Simulation summary

Q: What does r²SCAN give for ScZn2NiB (space group P4/mmm, No. 123)?
A: The theoretical band gap is 0.00 eV.

Q: What does rMS-RPBEl give for ScHf3Nb2 (space group P-62m, No. 189) (same cell size and shape as ScHf3Zr2)?
A: The mean density of states in a window of roughly ±0.2 eV centred on EF is 1.314 states/eV per atom.

Task: estimate the LDA result for ZnZrF6 (space group R-3) (remark: doubtful: it includes the strain energy of another functional's geometry).
Answer: E_f -3.35 eV atom⁻¹

Q: What does r²SCAN+D3(BJ) give for AsSe2 (space group P21, No. 4)?
A: The average distance from the Se site to its first coordination shell is 2.397 Å.

Task: estimate the PET-OMat-S (machine-learned potential) result for ZrNbIn (space group I4mm, No. 107) (remark: doubtful: the cell is unstable against strain in DFT).
Answer: K0 108 GPa

Task: estimate the MACE-MPA-0 (machine-learned potential) result for P2O2S (space group P-3m1, No. 164) (remark: doubtful: it relaxed to a cell whose proportions differ from the given one's by over 8%).
Answer: elastic stiffness c11 49.56 GPa, elastic stiffness c12 39.07 GPa, elastic stiffness c13 26.20 GPa, elastic stiffness c33 58.22 GPa and elastic stiffness c44 20.94 GPa

Q: What does LDA give for AlB2N2P (space group I-4m2, No. 119) (+3% uniaxial deformation along [110], cell otherwise fixed)?
A: The theoretical minimum direct energy gap is 1.266 eV.

Task: estimate the r²SCAN result for Au2Ga2S3Se (space group C2).
Answer: softest optical mode frequency at q = 0 (negative if unstable) 39.26 cm⁻¹

Task: estimate the r²SCAN result for Hg2MnZnS2Se2 (space group P1, No. 1) (-1.5% (001) biaxial strain).
Answer: largest normal-mode wavenumber at the simulation cell's Brillouin-zone center 295.4 cm⁻¹, largest atomic spin magnetic moment 4.329 Bohr magnetons, energy relative to the unstrained structure 3.138 meV atom⁻¹ and direction-averaged in-plane stress σip (positive for tension) -1.358 GPa

Experiment gives unstrained Ag (phase not stated) a band gap of 0 eV (a metal, no gap).
Task: estimate the HSE06 result for 2H-Ag (sheared by +1.5% between the [11-20] and [0001] axes).
Answer: theoretical band gap 0.00 eV

Q: What does HSE06 give for Cr2InB (space group P63/mmc) (remark: doubtful)?
A: The softest optical mode frequency at q = 0 (negative if unstable) is 59.11 cm⁻¹.

In experiments on unstrained Al (Fm-3m), the resistivity is 2.7 μΩ cm, the resistivity is 2.655 μΩ cm (293 K, 99.99+% pure) and the electron–phonon coupling constant is 0.38 (by McMillan's formula, inverted McMillan formula from Tc and the Debye temperature).
Q: What does PBEsol give for Al (uniaxial strain ε = -3.6% along [111]) (remark: doubtful: the cell may not be fully relaxed)?
A: The phonon contribution to the basal-plane electrical resistivity at 300 K is 2.123 μΩ·cm, the 300 K lattice-scattering resistivity along c is 2.349 μΩ·cm, the electron-phonon mass enhancement parameter λ is 0.384 and the conduction-electron mean free path at 300 K is 24.72 nm.